First-principles data

MgZnSc$_4$O$_8$ (F$\bar{4}$3m), +2.4% uniaxial strain parallel to [001] by WC → electron effective mass 0.56 m_0
In$_2$PAs (P$\bar{4}$m2), -1% uniaxial strain parallel to [001] by LDA → E$_{strain}$ 0.411 meV atom⁻¹, tension-positive uniaxial stress -0.505 GPa
2H-gallium antimonide by PBEsol (remark: without LO-TO splitting) → highest-frequency Γ mode without LO–TO splitting 222 cm-1; vs lab value: GaSb (zinc blende, F-43m): highest zone-centre phonon = 225.6 cm⁻¹ (Raman scattering)
fluorite-type PtSn$_2$, biaxially strained by -2.4% in the (001) plane by PBEsol → lowest zone-center optical phonon frequency (negative if imaginary) 134.9 cm-1